Task: estimate the GGA-PBE result for GeSi₂O₆ (C222) (uniaxially strained by +0.8% along [001]).
Answer: cell parameter a 5.153 Å, b-axis lattice constant 9.068 Å, unit-cell edge length c 5.744 Å, D_calc 2.782 g/cm³, average nearest-neighbor distance 1.638 Å and shortest O–X distance (X in the first shell) 1.621 Å

Q: What does r²SCAN give for Pt2HgTe3 (P-3m1) (-1% biaxial strain in the (0001) plane)?
A: The cell parameter a is 7.877 Å, the unit-cell edge length c is 5.625 Å, the D_calc is 10.70 g/cm³, the average nearest-neighbor distance is 2.676 Å, the shortest Pt–X distance (X in the first shell) is 2.625 Å and the longest center-to-vertex distance in the Pt coordination polyhedron is 2.886 Å.

Q: What does PBE+D3(BJ) give for WTaSe₃Te (P3m1) (uniaxially strained by -1.6% along [11-20])?
A: The cell parameter a is 3.394 Å, the unit-cell edge length c is 13.02 Å, the D_calc is 9.427 g/cm³, the average nearest-neighbor distance is 2.591 Å, the shortest Se–X distance (X in the first shell) is 2.548 Å and the longest center-to-vertex distance in the Se coordination polyhedron is 2.576 Å.

Q: What does GGA-PBEsol give for Si₃Ge₅ (Pm)?
A: The cell parameter a is 6.819 Å, the b-axis lattice constant is 3.948 Å, the unit-cell edge length c is 12.94 Å, the D_calc is 4.265 g/cm³, the average nearest-neighbor distance is 2.401 Å and the lattice angle β of the conventional cell is 90.02 deg.

Task: estimate the GGA-PBE result for PbNbCSn (P3m1).
Answer: cell parameter a 3.407 Å, unit-cell edge length c 8.822 Å, D_calc 8.067 g/cm³, average nearest-neighbor distance 2.326 Å, shortest Nb–X distance (X in the first shell) 1.948 Å and longest center-to-vertex distance in the Nb coordination polyhedron 1.948 Å

Task: estimate the GGA-PBE result for Zn₃S₂Te (I-4m2) ((001) biaxial strain, ε = -3%).
Answer: cell parameter a 3.916 Å, unit-cell edge length c 17.54 Å, D_calc 4.789 g/cm³, average nearest-neighbor distance 2.409 Å, shortest Zn–X distance (X in the first shell) 2.371 Å and longest center-to-vertex distance in the Zn coordination polyhedron 2.599 Å

Task: estimate the GGA-PBE result for lanthanum copper oxyselenide (P4/nmm) ((110) biaxial strain, ε = +2%).
Answer: cell parameter a 4.086 Å, unit-cell edge length c 9.019 Å, D_calc 6.563 g/cm³, average nearest-neighbor distance 2.467 Å, shortest Se–X distance (X in the first shell) 2.542 Å and longest center-to-vertex distance in the Se coordination polyhedron 2.542 Å
Experiment gives unstrained LaCuOSe (P4/nmm) a = 4.066, c = 8.812 Å.

Task: estimate the r²SCAN result for Ga₈SnGeO₁₆ (P-1).
Answer: cell parameter a 6.116 Å, b-axis lattice constant 6.294 Å, unit-cell edge length c 8.044 Å, D_calc 5.685 g/cm³, average nearest-neighbor distance 1.872 Å and shortest Sn–X distance (X in the first shell) 1.992 Å

Q: What does r²SCAN give for TiNb2TaO8 (Pm) (-1.6% biaxial strain in the (010) plane)?
A: The cell parameter a is 4.752 Å, the b-axis lattice constant is 3.003 Å, the unit-cell edge length c is 9.532 Å, the D_calc is 6.625 g/cm³, the average nearest-neighbor distance is 1.962 Å and the shortest Ta–X distance (X in the first shell) is 1.981 Å.

Task: estimate the GGA-PBE result for CuGaO2 (P3m1) (at 4 GPa).
Answer: cell parameter a 3.187 Å, unit-cell edge length c 5.470 Å, D_calc 5.706 g/cm³ and average nearest-neighbor distance 1.907 Å
In experiments on CuGaO2 (R-3m) at ambient pressure, the density is 6.034 g/cm³ (X-ray).

Q: What does GGA-PBE give for HfSnTe₄ (I-4) ((001) biaxial strain, ε = +1.2%)?
A: The cell parameter a is 6.561 Å, the unit-cell edge length c is 11.55 Å, the D_calc is 5.394 g/cm³, the average nearest-neighbor distance is 2.761 Å, the shortest Te–X distance (X in the first shell) is 2.751 Å and the longest center-to-vertex distance in the Te coordination polyhedron is 2.809 Å.

Task: estimate the r2SCAN+D3(BJ) result for W2MoReS8 (P-6m2) (at 2 GPa).
Answer: cell parameter a 3.158 Å, unit-cell edge length c 23.96 Å, D_calc 7.273 g/cm³, average nearest-neighbor distance 2.394 Å, shortest W–X distance (X in the first shell) 2.400 Å and longest center-to-vertex distance in the W coordination polyhedron 2.401 Å

Q: What does GGA-PBEsol give for Zr₂TiNiSi₄ (Pm) ((010) biaxial strain, ε = -2%)?
A: The cell parameter a is 4.957 Å, the b-axis lattice constant is 3.737 Å, the unit-cell edge length c is 6.691 Å, the D_calc is 5.466 g/cm³, the average nearest-neighbor distance is 2.420 Å and the shortest Ti–X distance (X in the first shell) is 2.518 Å.

Task: estimate the GGA-PBEsol result for wurtzite MgTe (P63mc) (started as wurtzite).
Answer: cell parameter a 4.562 Å, unit-cell edge length c 7.414 Å, D_calc 3.775 g/cm³, average nearest-neighbor distance 2.788 Å and shortest Mg–X distance (X any atom) 2.788 Å
When MgTe (P63mc) is measured, a = 4.54, c = 7.39 Å (wurtzite, 298 K) and the density is 3.86 g/cm³ (wurtzite, calculated (X-ray) density).

Q: What does GGA-PBEsol give for MnZnO2 (P3m1) (-3% biaxial strain in the (0001) plane)?
A: The cell parameter a is 3.191 Å, the unit-cell edge length c is 5.502 Å, the D_calc is 5.213 g/cm³, the average nearest-neighbor distance is 1.972 Å, the shortest Mn–X distance (X in the first shell) is 2.000 Å and the longest center-to-vertex distance in the Mn coordination polyhedron is 2.022 Å.

Q: What does GGA-PBE give for Y2CoBiAs (P63/mmc)?
A: The cell parameter a is 4.447 Å and the unit-cell edge length c is 13.53 Å.